First-principles data

[r²SCAN] monoclinic Cu1 O8 V3 [C2/m], biaxial ε∥ = +1%, (010) plane: spin polarization ratio near the Fermi energy = 16.65 %, max. atomic spin moment ms = 0.783 μ_B, mean biaxial stress (tension positive) = 0.833 GPa
[GGA-PBEsol] Ba2Cu2NiO2Se2 [I4/mmm] (remark: doubtful): spin polarization ratio near the Fermi energy = -34.95 %, max. atomic spin moment ms = 0.469 μ_B
[GGA-PBEsol] FeGe2 [I4/mcm], +3% uniaxial strain along [100], other dimensions held: spin polarization ratio near the Fermi energy = -17.69 %, max. atomic spin moment ms = 1.259 μ_B, energy difference ΔE with respect to the unstrained lattice = 10.93 meV/atom, applied uniaxial stress (σ > 0 for tension) = 8.242 GPa; vs observed: unstrained FeGe2 (tetragonal Al2Cu type, I4/mcm): ordered moment = 1.2 μB (for Fe)
[vdW-DF-C09] rhombohedral Cs1 F6 Ir1 [R-3m], +1.5% axial strain in the [0001] direction: spin polarization ratio near the Fermi energy = -100 %, max. atomic spin moment ms = 1.167 μ_B
[r²SCAN] monoclinic Ag1 O8 P2 Rh1 [C2/m], ε_biax = +3% in the (001) plane, all other strains zero: spin polarization ratio near the Fermi energy = -22.39 %, max. atomic spin moment ms = 0.510 μ_B, energy difference ΔE with respect to the unstrained lattice = 13.88 meV/atom, mean biaxial stress (tension positive) = 6.407 GPa
[rev-vdW-DF2] VPt3Se6Te2 [P3m1], +2% uniaxial strain along [11-20], other dimensions held: spin polarization ratio near the Fermi energy = 46.34 %, max. atomic spin moment ms = 1.691 μ_B, energy difference ΔE with respect to the unstrained lattice = 3.394 meV/atom, applied uniaxial stress (σ > 0 for tension) = 2.607 GPa
[MS2] cubic Cs2 I6 K1 V1 [Fm-3m]: spin polarization ratio near the Fermi energy = 96.39 %, max. atomic spin moment ms = 1.991 μ_B
[GGA-PBEsol] rhombohedral Mo1 Ni3 [R-3m], fixed MoPd3 cell (remark: doubtful: two programs disagree under PBEsol): spin polarization ratio near the Fermi energy = -50.63 %, max. atomic spin moment ms = 0.615 μ_B
[HSE] trigonal Cr2 Ga2 Se5 [P-3m1] (remark: doubtful): spin polarization ratio near the Fermi energy = 86.04 %
[GGA-PBEsol] Co2Ni2AgAl5 [P2/m], on the lattice of Co2Ni2CuAl5 (remark: doubtful): spin polarization ratio near the Fermi energy = 3.88 %
[r²SCAN] pyrochlore Lu2V2O7 [Fd-3m], pressure: 4 GPa: spin polarization ratio near the Fermi energy = 99.97 %, max. atomic spin moment ms = 1.007 μ_B; vs observed: Lu2V2O7 (Fd-3m) at ambient pressure: ordered moment = 0.97 μB (powder, for V, 5 K, SQUID saturation moment per V)
[GGA-PBEsol] rhombohedral Cu1 F6 Sr1 [R-3m]: spin polarization ratio near the Fermi energy = 90.11 %
[GGA-PBEsol] monoclinic Ag2 Au6 Mn1 [C2/m], biaxial ε∥ = -2.4%, (100) plane (remark: doubtful): spin polarization ratio near the Fermi energy = -1.26 %, energy difference ΔE with respect to the unstrained lattice = 10.36 meV/atom
[GGA-PBEsol] orthorhombic Al1 Co2 Nd2 [Immm], pressure: 20 GPa: spin polarization ratio near the Fermi energy = 75.60 %, max. atomic spin moment ms = 2.833 μ_B
[r²SCAN] ScCoF6 [R-3]: spin polarization ratio near the Fermi energy = -100 %, max. atomic spin moment ms = 3.254 μ_B
[vdW-DF-cx] NiCN2 [P63/mmc], on the lattice of PbCN2: spin polarization ratio near the Fermi energy = -30.69 %, max. atomic spin moment ms = 1.418 μ_B